1. SrMg in Pm-3m, no. 221, at the lattice parameters of SrHg: SevenNet-l3i5 (machine-learned potential) (remark: without LO-TO splitting) top zone-centre optical mode 162 1/cm
2. In2Sn5 in C2/m, +1% uniaxial strain along [100]: GGA-PBE near-Fermi-level density of states (DOS, window half-width ≈ 0.2 eV) 0.510 states/eV per atom
3. MoSe3 in P2_1/m, no. 11: rVV10 lowest ω_opt(Γ) (< 0 if imaginary) 45.93 1/cm
4. W2Se3Te, sheet: HSE06@PBE (remark: doubtful) ionization energy 4.9 eV
5. Cd2HgF6 in C2/c, no. 15: GGA-PBEsol electron band mass 0.35 m₀
6. YInGa2O6 in R3, no. 146: GGA-PBE electron band mass 0.27 m₀
7. NaCu7O4 in C2/m: r2SCAN meta-GGA hole eff. mass (directional harmonic avg.) 0.767 m₀
8. LuGaYN3 in Imm2, no. 44, under an applied pressure of 12 GPa: HSE06@PBE calculated Eg 2.2 eV
9. Hg6SeTe5 in P-3m1: GGA-PBEsol V/N 26 Å³/atom
10. RuMn3S8 in R-3, no. 148: optB88-vdW near-Fermi-level density of states (DOS, window half-width ≈ 0.4 eV) 0.437 states/eV per atom, spin polarization near the Fermi level -92.28 %, largest local spin magnetic moment μ_spin 1.093 μB
11. NbMoO4 in Cmmm, no. 65, under an applied pressure of 2 GPa: GGA-PBE lattice constant a 6.976 Å, unit-cell edge length b 7.013 Å, unit-cell edge length c 2.817 Å, crystallographic density Dx 6.094 g cm⁻³, mean nearest-neighbour (NN) spacing 2.002 Å, ⟨d⟩ from the Mo site to its 6 NNs 2.026 Å
12. GaAlNBi in Pmm2, no. 25: GGA-PBE crystallographic density Dx 6.591 g cm⁻³, mean nearest-neighbour (NN) spacing 2.184 Å, lattice constant a 3.280 Å, unit-cell edge length b 4.022 Å, unit-cell edge length c 6.106 Å, ⟨d⟩ from the N site to its 4 NNs 2.010 Å
13. GaSb in R-3m, no. 166: r2SCAN meta-GGA crystallographic density Dx 5.458 g cm⁻³, mean nearest-neighbour (NN) spacing 2.567 Å, lattice constant a 4.346 Å, unit-cell edge length c 21.37 Å, ⟨d⟩ from the Sb site to its 4 NNs 2.711 Å; vs experimental value: GaSb (F-43m): density = 5.6137 g/cm³ (single crystal, 298 K)
14. ScBi2FeO6 in R3, -1% biaxial strain in the (0001) plane: GGA-PBEsol (remark: not the ground state; doubtful) electron band mass 3.58 m₀
15. IrCo2Ni in P4/mmm, no. 123, under an applied pressure of 4 GPa: GGA-PBE (remark: without LO-TO splitting) top zone-centre optical mode 248 1/cm
16. CeSi in Pnma, no. 62, under uniaxial strain of -3% in the [010] direction: GGA-PBE calculated Eg 0.0 eV; vs experimental value: unstrained CeSi (FeB type, Pnma): band gap = 0 eV (a metal, no gap)
17. Ti2MnIr in P4/mmm: GGA-PBEsol crystallographic density Dx 10.51 g cm⁻³, mean nearest-neighbour (NN) spacing 2.574 Å, lattice constant a 2.994 Å, unit-cell edge length c 6.047 Å, ⟨d⟩ from the Ir site to its 8 NNs 2.660 Å
18. GeSi5C6 in P31m, +1% biaxial strain in the (10-10) plane, other dimensions held: PET-OMat-S (machine-learned potential) strain energy per atom 3.597 meV atom⁻¹, average of the two in-plane principal stresses (tension taken as positive) 5.186 GPa
19. face-centered cubic Ni, ferromagnetic: GGA-PBEsol near-Fermi-level density of states (DOS, window half-width ≈ 0.4 eV) 1.534 states/eV per atom, spin polarization near the Fermi level -64.44 %, largest local spin magnetic moment μ_spin 0.616 μB; vs experimental value: Ni (Fm-3m): ordered moment = 0.6 μB (for Ni, reduced to saturation at 0 K)
20. Li2In2SeS3 in C2, no. 5: r2SCAN meta-GGA bulk modulus B 39 GPa
21. NdS in Fm-3m, no. 225, under uniaxial strain of +1.2% in the [001] direction: GGA-PBE magnetization M 1.8 μB per atom
22. SrTiO3 in Pm-3m, no. 221, at the lattice parameters of SrFeO3: SevenNet-0 (machine-learned potential) longitudinal sound velocity vl (polycrystalline) 7.980 km/s, polycrystalline transverse sound velocity 4.524 km/s, ΘD (elastic) 654.3 K; vs experimental value: SrTiO3 (Pm-3m): Debye temperature = 515 K (from heat capacity below 9 K, on a single crystal); SrTiO3 (perovskite, Pm-3m): longitudinal speed of sound = 8.03 km/s (isotropic aggregate); unstrained SrTiO3 (perovskite, Pm-3m): transverse speed of sound = 4.778 km/s (298 K, Hill average of single-crystal elastic constants, ultrasonic pulse)
23. rocksalt LuS: optB88-vdW V/N 19 Å³/atom; vs experimental value: volume = 19.12 Å³/atom (diffraction)
24. WSiC2 in P6_3mc, no. 186, under uniaxial strain of -3% in the [11-20] direction: GGA-PBE V/N 12 Å³/atom
25. Ti2Ag in I4/mmm, no. 139: EAM (force field) V/N 18 Å³/atom
26. h-WO3 in P6/mmm, no. 191, under an applied pressure of 1.5 GPa: HSE06 hybrid DFT calculated Eg 1.7 eV; vs experimental value: WO3 (hexagonal, P6/mmm): band gap = 2.74 eV (nanostructure, UV-vis diffuse reflectance)
27. Mo3VSe4Te4 in Cm, -0.5% uniaxial strain along [100]: rev-vdW-DF2 near-Fermi-level density of states (DOS, window half-width ≈ 0.4 eV) 0.445 states/eV per atom, strain energy per atom 0.062 meV atom⁻¹, stress along the uniaxial loading direction (positive for tension) -0.196 GPa
28. chalcopyrite CuGaTe2 in I-42d, no. 122: GGA-PBE calculated Eg 0.2 eV; vs experimental value: band gap = 1.23 eV (chalcopyrite)
29. CuIn2Sn2 in C2/c, -0.5% biaxial strain in the (100) plane: GGA-PBEsol V/N 23 Å³/atom
30. Fe3Co in R-3m, -0.5% uniaxial strain along [11-20]: EAM (force field) V/N 12 Å³/atom
31. Ca2PbSnF8 in P4mm, no. 99: PET-MAD-S 1.6+D3(BJ) (machine-learned potential) E_form -3.3 eV per atom
32. In3Na5O4 in I4/mmm: GGA-PBE lattice constant a 6.875 Å, unit-cell edge length c 8.992 Å, crystallographic density Dx 4.090 g cm⁻³, mean nearest-neighbour (NN) spacing 2.292 Å